Calculated properties

1. NdVO4 in I41/amd: PBE0 (remark: 4f levels left out) theoretical band-gap energy 5.38 eV [lab value: band gap = 3.72 eV (optical absorption)]
2. beta-Ge3N4 in #176: HSE06 theoretical band-gap energy 3.74 eV
3. B1 LiBr: vdW-DF-cx theoretical band-gap energy 5.05 eV [lab value: band gap = 7.6 eV (NaCl structure)]
4. hexagonal Na3Sb in P63/mmc: r2SCAN0 theoretical band-gap energy 1.91 eV [lab value: band gap = 1.1 eV (hexagonal, Na3As type, n-type)]
5. chalcocyanite (CuSO4): HSEsol theoretical band-gap energy 3.71 eV
6. K3NaSn3Se8 in #125, on the r2SCAN+rVV10 structure: G₀W₀@r2SCAN theoretical band-gap energy 2.94 eV [lab value: K3NaSn3Se8 (tetragonal): band gap = 2.2 eV]
7. gahnite (ZnAl2O4), on the r2SCAN structure: G₀W₀@r2SCAN theoretical band-gap energy 7.24 eV
8. sulvanite Cu3VS4: PBE0 theoretical band-gap energy 2.78 eV [lab value: band gap = 1.55 eV (powder, optical spectroscopy)]